Task: estimate the r²SCAN result for tetragonal AlPt₂Zr₂Sb in I4̄2d (remark: without LO-TO splitting).
Answer: top zone-centre optical mode 307 1/cm

Q: What does r²SCAN give for monoclinic Mg₅CaSe₆ in C2/m (remark: without LO-TO splitting)?
A: The top zone-centre optical mode is 318 1/cm.

Task: estimate the r2SCAN+rVV10 result for TeO2 in Pnma (remark: without LO-TO splitting).
Answer: top zone-centre optical mode 786 1/cm
Experimentally, TeO2 (alpha-TeO2 tetragonal, P41212) has a highest zone-centre phonon of 784 cm⁻¹ (single crystal, polarized Raman).

Q: What does r²SCAN give for Cd2OTe in I-42d (remark: without LO-TO splitting)?
A: The top zone-centre optical mode is 413 1/cm.

Task: estimate the r²SCAN result for orthorhombic PdCa₂BaO₅ in Immm (remark: has imaginary modes; without LO-TO splitting).
Answer: top zone-centre optical mode 632 1/cm

Task: estimate the r2SCAN+U result for NiPt(BO3)2 in R-3 (remark: without LO-TO splitting).
Answer: top zone-centre optical mode 1295 1/cm

Q: What does r2SCAN+rVV10 give for monoclinic barium disulfide in C2/c (remark: without LO-TO splitting)?
A: The top zone-centre optical mode is 471 1/cm.
As measured, BaS2 (C2/c) has a highest zone-centre phonon of 474 cm⁻¹ (nanostructure, Raman).

Q: What does r2SCAN+rVV10 give for TiF4 in C2/c (remark: without LO-TO splitting)?
A: The top zone-centre optical mode is 790 1/cm.

Q: What does r²SCAN give for RbB3N2H12 in P21/c (remark: without LO-TO splitting)?
A: The top zone-centre optical mode is 3469 1/cm.

Q: What does r²SCAN give for trigonal GeSi₃O₈ in P3₂21 (remark: without LO-TO splitting)?
A: The top zone-centre optical mode is 1170 1/cm.

Q: What does r²SCAN give for AgBiSF2 in Cmcm (remark: without LO-TO splitting)?
A: The top zone-centre optical mode is 393 1/cm.

Q: What does r2SCAN+U give for Co3MnS4 in P-43m (remark: without LO-TO splitting)?
A: The top zone-centre optical mode is 353 1/cm.

Q: What does r²SCAN give for double perovskite ZrMgLa₂O₆ (remark: without LO-TO splitting)?
A: The top zone-centre optical mode is 678 1/cm.

Q: What does r2SCAN+rVV10 give for rhombohedral scandium chloride in R3̄ (remark: without LO-TO splitting)?
A: The top zone-centre optical mode is 358 1/cm.

Q: What does r2SCAN+rVV10 give for 4Ha-niobium diselenide (remark: without LO-TO splitting)?
A: The top zone-centre optical mode is 309 1/cm.

Q: What does r2SCAN+U give for monoclinic MoFe₂Sr₃O₉ in C2/m (remark: without LO-TO splitting)?
A: The top zone-centre optical mode is 824 1/cm.

Q: What does r²SCAN give for wurtz-kesterite SnCoLi₂S₄ (remark: without LO-TO splitting)?
A: The top zone-centre optical mode is 380 1/cm.

Q: What does r²SCAN give for orthorhombic SnDyGe in Cmcm (remark: without LO-TO splitting)?
A: The top zone-centre optical mode is 202 1/cm.

Q: What does r²SCAN give for orthorhombic magnesium oxide in Ibam (remark: without LO-TO splitting)?
A: The top zone-centre optical mode is 682 1/cm.
In the lab, MgO (rocksalt, Fm-3m) shows a highest zone-centre phonon of 396 cm⁻¹ (single crystal, 300 K, infrared spectroscopic ellipsometry).

Q: What does r²SCAN give for monoclinic Eu₃B₂O₆ in C2/c (remark: without LO-TO splitting)?
A: The top zone-centre optical mode is 1242 1/cm.

Task: estimate the r2SCAN+rVV10 result for cubic ScRb₃Cl₆ in Fm3̄m (remark: has imaginary modes; without LO-TO splitting).
Answer: top zone-centre optical mode 319 1/cm

Task: estimate the r2SCAN+rVV10 result for CaYAsSe in R3m (remark: without LO-TO splitting).
Answer: top zone-centre optical mode 236 1/cm

Q: What does r2SCAN+rVV10 give for triclinic AuN₂Te in P1̄ (remark: has imaginary modes; without LO-TO splitting)?
A: The top zone-centre optical mode is 2396 1/cm.

Q: What does r2SCAN+rVV10 give for monoclinic vanadium ditelluride in C2/m (remark: has imaginary modes; without LO-TO splitting)?
A: The top zone-centre optical mode is 275 1/cm.

Q: What does r²SCAN give for Zn2MoO4(SeO3) in P21 (remark: without LO-TO splitting)?
A: The top zone-centre optical mode is 947 1/cm.

Task: estimate the r2SCAN+rVV10 result for K5AuP2 in P63/mmc (remark: has imaginary modes; without LO-TO splitting).
Answer: top zone-centre optical mode 326 1/cm

Q: What does r2SCAN+U give for orthorhombic NiDy₂BaO₅ in Immm (remark: without LO-TO splitting)?
A: The top zone-centre optical mode is 776 1/cm.

Task: estimate the r2SCAN+U result for trigonal IrNiLaO₆ in P312 (remark: without LO-TO splitting).
Answer: top zone-centre optical mode 735 1/cm

Q: What does r²SCAN give for rhombohedral VGaMg₂O₆ in R3 (remark: without LO-TO splitting)?
A: The top zone-centre optical mode is 789 1/cm.

Q: What does r2SCAN+rVV10 give for monoclinic SnCs₂SbH in P2₁/m (remark: without LO-TO splitting)?
A: The top zone-centre optical mode is 1454 1/cm.

Task: estimate the r²SCAN result for monoclinic MnCuSrSe₃ in P2₁/m (remark: has imaginary modes; without LO-TO splitting).
Answer: top zone-centre optical mode 220 1/cm

Q: What does r²SCAN give for triclinic Ru₃Sr₂O₁₀ in P1̄ (remark: has imaginary modes; without LO-TO splitting)?
A: The top zone-centre optical mode is 816 1/cm.